* Gd<sub>2</sub>SnBr<sub>2</sub> [P-3m1, #164]: r2SCAN+rVV10 average volume per atom 31.7 Å³ per atom
* spinel CdCr<sub>2</sub>S<sub>4</sub>: r2SCAN meta-GGA average volume per atom 19.4 Å³ per atom [measured: volume = 19.05 Å³/atom (diffraction)]
* Na3As [P63/mmc]: HSEsol average volume per atom 24.4 Å³ per atom [measured: volume = 25.17 Å³/atom (diffraction)]
* SrFe2As2 [I4/mmm]: r2SCAN+rVV10 average volume per atom 19.6 Å³ per atom [measured: volume = 19.04 Å³/atom (diffraction)]
* LiCuO<sub>2</sub> [C2/m, #12]: DFT (PBE) average volume per atom 9.8 Å³ per atom
* KAg<sub>4</sub>F<sub>4</sub> [I4/m, #87]: r2SCAN meta-GGA average volume per atom 15.2 Å³ per atom
* Rb<sub>3</sub>Pd<sub>2</sub>Sc<sub>3</sub>Se<sub>10</sub> [C2/m, #12], NM calculation: r2SCAN+rVV10 average volume per atom 28.2 Å³ per atom
* CsNaCdTe<sub>2</sub> [P3m1, #156]: HSEsol average volume per atom 37.0 Å³ per atom
* MgFeMoO4 [Imma]: r2SCAN+U average volume per atom 11.4 Å³ per atom
* Ba<sub>3</sub>SrLu<sub>2</sub>Bi<sub>2</sub>O<sub>12</sub> [P-4m2, #115]: r2SCAN meta-GGA average volume per atom 15.4 Å³ per atom
* KNbF<sub>6</sub> [P-31c, #163]: r2SCAN meta-GGA average volume per atom 21.6 Å³ per atom [measured: KNbF6 (P-4c2): volume = 16.85 Å³/atom (diffraction)]
* GaNbO<sub>4</sub> [P2<sub>1</sub>2<sub>1</sub>2, #18]: r2SCAN meta-GGA average volume per atom 10.7 Å³ per atom [measured: GaNbO4 (C2): volume = 12.59 Å³/atom (diffraction)]
* LiCuS [P63mc]: r2SCAN meta-GGA average volume per atom 13.6 Å³ per atom
* Sr<sub>3</sub>Bi<sub>2</sub>Te<sub>3</sub> [Pmm2, #25]: r2SCAN meta-GGA average volume per atom 37.4 Å³ per atom
* PaMnSi<sub>2</sub> [Pnma, #62]: r2SCAN meta-GGA average volume per atom 16.9 Å³ per atom
* Ca<sub>2</sub>PdPt<sub>2</sub>Be [C2/m, #12]: DFT (PBEsol) average volume per atom 16.9 Å³ per atom